Q: What does rVV10 give for In₂Sb₂S₃Te₃ (No. 166) (remark: doubtful)?
A: The average DOS within approximately ±0.2 eV of the Fermi level is 0.310 states/eV per atom.

Task: estimate the DFT-PBEsol result for LuCuGe (No. 186).
Answer: minimum optical phonon frequency ω_min at the Γ point (imaginary modes negative) 101.8 1/cm, phonon-limited in-plane resistivity ρab at room temperature 16.77 uOhm cm, 300 K lattice-scattering resistivity along c 53.14 uOhm cm, e-ph coupling constant 0.099 and electron mean free path at room temperature 23.35 nm

Q: What does SevenNet-0 (machine-learned potential) give for CdZrPbO₅ (No. 2) (remark: without LO-TO splitting)?
A: The highest phonon wavenumber at q = 0 (without LO–TO splitting) is 641 1/cm.

Task: estimate the DFT-PBEsol result for MgLaY (No. 107) (remark: without LO-TO splitting).
Answer: highest phonon wavenumber at q = 0 (without LO–TO splitting) 203 1/cm

Task: estimate the DFT-PBEsol result for NaBaAgGeSe₄ (No. 82).
Answer: CBM effective mass 0.21 m_e

Q: What does DFT-PBEsol give for LaRuNAs (P4/nmm)?
A: The formation energy from the elements is -0.89 eV atom⁻¹.

Q: What does HSE06+D3(BJ) give for Bi4SeS3Te2 (Pm) (remark: doubtful)?
A: The direction-averaged hole mass mh (harmonic mean) is 0.270 m_e.

Q: What does DFT-PBEsol give for LaNiZnSi (No. 160) (on the lattice of LaNiZnAl)?
A: The phonon-limited in-plane resistivity ρab at room temperature is 58.62 uOhm cm, the 300 K lattice-scattering resistivity along c is 103.2 uOhm cm, the e-ph coupling constant is 1.004 and the electron mean free path at room temperature is 2.610 nm.

Task: estimate the AM05 result for Ag2TeS (Cmc21).
Answer: average DOS within approximately ±0.2 eV of the Fermi level 0.151 states/eV per atom

Task: estimate the DFT-PBEsol result for MgZrP₂ (No. 166).
Answer: elastic Debye temperature θD 445.1 K

Q: What does DFT-PBEsol give for Pd2Ag2Zn (I4/mmm)?
A: The average DOS within approximately ±0.2 eV of the Fermi level is 0.244 states/eV per atom.

As measured, unstrained AuCu (P4/mmm) has a volume of 14.39 Å³/atom (diffraction).
Task: estimate the r2SCAN+SOC result for L10 AuCu (No. 123) (-2% uniaxial strain along [100]).
Answer: average volume per atom 14.4 A^3/atom